Simulation summary

| compound | space group | case | functional | remark | maximum zone-center phonon frequency (no LO-TO splitting) [1/cm] | observed |
|---|---|---|---|---|---|---|
| TiAu2 | I4/mmm | - | r2SCAN meta-GGA | without LO-TO splitting | 221 | - |
| PdCu7 | Fm-3m | - | DFT (PBEsol) | without LO-TO splitting | 278 | - |
| CdZn5Se3Te3 | P3m1 | - | PET-OMAD-S (machine-learned potential) | without LO-TO splitting | 227 | - |
| TlAsF6 | R-3 | under biaxial strain of -3% in the (11-20) plane | DFT (PBEsol) | without LO-TO splitting | 649 | - |
| BaCaGeBi | Pmmm | with the lattice vectors of BaCaSnBi | DFT (PBEsol) | without LO-TO splitting | 142 | - |
| BaSr2ZrAl2O9 | P-3m1 | +1% biaxial strain in the (0001) plane | PET-OMat-S (machine-learned potential) | without LO-TO splitting | 732 | - |
| RbCa2TaO5 | Immm | - | r2SCAN meta-GGA | without LO-TO splitting | 737 | - |
| LiTi2Ir3 | P4/mmm | - | r2SCAN meta-GGA | without LO-TO splitting | 544 | - |
| ScAu2Zn | P4/mmm | - | MACE-MPA-0 (machine-learned potential) | without LO-TO splitting | 185 | - |
| CsAgSnCl6 | P312 | - | HSE06 hybrid DFT | without LO-TO splitting | 301 | - |
| ordered Ba0.5Ca0.5AuZn | P-3m1 | - | PET-MAD-S 1.6 (machine-learned potential) | without LO-TO splitting | 187 | - |
| C6N6O3 | P6_3/m | - | HSE06+D3(BJ) | without LO-TO splitting | 2332 | - |
| NiCuIn4 | P4/mmm | with the lattice vectors of NiAuIn4 | HSE06 hybrid DFT | without LO-TO splitting | 165 | - |
| Mg3Sc3Rh2 | P-62m | - | HSE06 hybrid DFT | without LO-TO splitting | 291 | - |
| Bi2VSbO8 | I-4 | under 20 GPa | r2SCAN meta-GGA | without LO-TO splitting | 823 | - |
| SrHfF6 | R-3m | - | DFT (PBEsol) | without LO-TO splitting | 610 | - |
| rock-salt BaO | Fm-3m | - | DFT (PBEsol) | without LO-TO splitting | 78 | highest zone-centre phonon 146 cm⁻¹ (infrared TO mode) |
| Y3IrAg2 | P-3m1 | - | DFT (PBEsol) | without LO-TO splitting | 172 | - |
| Mg3WP3 | Cmcm | - | PET-MAD-S 1.6 (machine-learned potential) | without LO-TO splitting | 397 | - |
| D022 VNi3 | I4/mmm | under biaxial strain of +0.75% in the (001) plane | MEAM (force field) | without LO-TO splitting | 420 | - |
| ZnO | P3m1 | - | r2SCAN meta-GGA | without LO-TO splitting | 560 | ZnO (P63mc): highest zone-centre phonon 552 cm⁻¹ (the silent B1 mode, at 10 K, by inelastic neutron scattering, on a single crystal) |
| V5Ge | Cmmm | under 10 GPa | HSE06 hybrid DFT | without LO-TO splitting | 370 | - |
| VTi3C2N2 | P4/mmm | - | SevenNet-0 (machine-learned potential) | without LO-TO splitting | 591 | - |
| Ta2CN | P3m1 | - | DFT (PBEsol) | without LO-TO splitting | 689 | - |